Simulation summary

We ran PET-OMAD-S (machine-learned potential) on InGa6AlN8 (Cm) (-1.5% uniaxial strain along [100]) and found that its volume per atom is 11.7 A^3/atom.
When ScPb2BiO6 (No. 44) is calculated with PBE, the volume per atom is 15.1 A^3/atom.
We ran r2SCAN on Sr2AlNbO6 (No. 123) (-3% biaxial strain in the (100) plane) and found that its volume per atom is 11.5 A^3/atom.
When cubic Ag2O is calculated with vdW-DF-cx, the volume per atom is 17.9 A^3/atom. Measurements on it find a volume of 17.98 Å³/atom (diffraction).
When Ge2Si9C (No. 156) (+1.6% biaxial strain in the (0001) plane) is calculated with SevenNet-0 (machine-learned potential), the volume per atom is 19.7 A^3/atom.
We ran PET-OMat-S (machine-learned potential) on Pd2Co7Sn3 (No. 156) and found that its volume per atom is 14.0 A^3/atom.
When wurtzite ZnS is calculated with revPBE+D3, the volume per atom is 19.2 A^3/atom. Experimentally, it has a volume of 19.81 Å³/atom (diffraction).
When PtAu (No. 187) is calculated with r2SCAN, the volume per atom is 16.4 A^3/atom.
We ran PET-OMAD-S (machine-learned potential) on Zr2Ga3Al3 (No. 119) (-0.8% biaxial strain in the (001) plane) and found that its volume per atom is 16.5 A^3/atom.
We ran PET-MAD-S 1.6 (machine-learned potential) on Pb3GeSi6 (R3m) and found that its volume per atom is 26.2 A^3/atom.
We ran PBEsol on Fe3Pt (No. 115) and found that its volume per atom is 12.0 A^3/atom. Experimentally, Fe3Pt (Pm-3m) has a volume of 12.97 Å³/atom (diffraction).
We ran PBE on delta-Ni2Al3 and found that its volume per atom is 13.9 A^3/atom.